DFT results

formula	space group	case	theory	cell volume per atom [Å^3/atom]	lab value
TiW	Pm-3m	-	PBE	16.0	-
SnGeC2	Cm	-0.5% biaxial strain in the (001) plane	PET-MAD-S 1.6 (machine-learned potential)	13.8	-
Rb2Pd3Te4	Fddd	-	MACE-MPA-0 (machine-learned potential)	32.0	-
ordered Sn0.25Si0.75	R3m	-1.5% biaxial strain parallel to (0001)	PET-OMAD-S (machine-learned potential)	22.8	-
anatase TiO2	-	-3% biaxial strain parallel to (110)	RPBE	11.6	unstrained TiO2 (I41/amd): volume = 11.36 Å³/atom (diffraction)
InGa2P3	P3m1	+0.5% biaxial strain parallel to (0001)	PET-OMAD-S (machine-learned potential)	22.0	-
Na3GdBr6	R3	-	PET-OMat-S (machine-learned potential)	32.5	-
Ag2ZnSnS4	I-42m	+2.4% biaxial strain in the (100) plane	PBEsol	22.5	-
CsTiCl3	P6_3/mmc	-	PBE	28.6	-
YSc2GaN4	I4/mmm	-	SevenNet-l3i5 (machine-learned potential)	12.1	-
YTaO4	P21	-	PET-MAD-S 1.6+D3(BJ) (machine-learned potential)	11.8	YTaO4 (P2/c): volume = 12.25 Å³/atom (diffraction)
Cu2Sb	P4/nmm	-0.5% uniaxial strain along [110]	PBEsol	15.8	unstrained Cu2Sb (P4/nmm): volume = 16.28 Å³/atom (diffraction)
SiSbCl	Ima2	at 1 GPa	PBE+D3(BJ)	24.2	-
KAgAl2F8	Cmmm	-	PET-MAD-S 1.6+D3(BJ) (machine-learned potential)	12.3	-
CdZnS2	P3m1	-	PBE	23.1	-
Au2Ni2Pd2InGe	P3m1	at 3 GPa	SevenNet-l3i5 (machine-learned potential)	15.8	-
GaBSb2	R3m	-	PBEsol	22.9	-
ordered Ge0.4Si0.6	C2/m	-2.4% biaxial strain parallel to (001)	GFN1-xTB (tight binding)	22.3	-
NaCl-type KI	-	at 4.5 GPa	r2SCAN+D3(BJ)	35.3	KI (Fm-3m) at ambient pressure: volume = 44.09 Å³/atom (diffraction)
Nb4FeC3	P6_3/mmc	-	PBE	12.6	-
Mg3PAs	Cmme	-	PBEsol	22.4	-
MgCr2Te4	Fd-3m	at 5 GPa	CHGNet 0.3.0 (machine-learned potential)	26.0	-
SnGeBi2Te5	R3m	-2.4% biaxial strain parallel to (0001)	rev-vdW-DF2	32.2	-
HfNb4N5	I4/mmm	+1.5% axial strain in the [001] direction	PBE	11.1	-